Computed values

When LaBi2O4Cl (P4/mmm) is calculated with r2SCAN+D4, the volume is 17.7 Å³/atom.
When trigonal CsBa2Au5Sn (P3m1) is calculated with PBE, the volume is 32.3 Å³/atom.
We ran r²SCAN on monoclinic KCu3S2 (C2/m) and found that its volume is 18.9 Å³/atom.
We ran r2SCAN+rVV10 on orthorhombic TlTcO4Cl2 (Fmm2) and found that its volume is 21.6 Å³/atom.
When tetragonal AcMgSi (I4/mmm) is calculated with r²SCAN, the volume is 26.9 Å³/atom.
When monoclinic TaReO6 (P21) is calculated with r2SCAN+rVV10, the volume is 12.9 Å³/atom.
In the lab, CO2 (Pa-3) shows a volume of 14.82 Å³/atom (150 K, diffraction). When CO2-V is calculated with r²SCAN, the volume is 7.6 Å³/atom.
Measurements on Ba2CuO2I (P21/m) find a volume of 28.10 Å³/atom (diffraction). When Ba2CuO2I (I4/mmm) is calculated with r2SCAN+rVV10, the volume is 23.4 Å³/atom.